DFT results

Compound & Symmetry & Case & Functional & Result & expt. \\
\hline
tetragonal Ca3Cu2Ga & P4/mmm & - & HSE06 & density of states within about 0.2 eV of the Fermi level 0.618 states/eV per atom; shear modulus (Hill average) 19.77 GPa; Young's modulus (Hill average) 49.92 GPa; elastic constant C11 55.32 GPa; elastic constant C12 18.79 GPa; elastic constant C13 28.27 GPa & - \\
hcp Ir & P6_3/mmc & - & r²SCAN & elastic Debye temperature 359.2 K & Ir (phase not stated): Debye temperature = 420 K (low temperature limit) \\
cubic TaNi2 & Fd-3m & - & EAM (force field) & volume 13 Å³ per atom & TaNi2 (I4/mmm): volume = 13.23 Å³/atom (diffraction) \\
body-centered tetragonal In & - & ε_[001] = -1%, uniaxial & r²SCAN & resistivity times mean free path, ρλ (in the basal plane) 7.574 10⁻¹⁶ Ω m²; resistivity times mean free path, ρλ (along c) 6.719 10⁻¹⁶ Ω m² & - \\
orthorhombic SbF3 & Ama2 & - & HSE06+D3 & volume 16 Å³ per atom & volume = 16.76 Å³/atom (diffraction) \\
tetragonal AgCuZn2 & I-4m2 & - & HSE06 & density of states within about 0.2 eV of the Fermi level 0.208 states/eV per atom; mean Fermi velocity 13.68 10⁵ m/s & - \\
monoclinic Na2YBiO4 & P2/m & - & r²SCANh & volume 14 Å³ per atom & - \\
Lu3CuO6 & P-1 & - & HSE06 & lowest optical phonon at the zone centre (negative if imaginary) 88.28 cm⁻¹ & - \\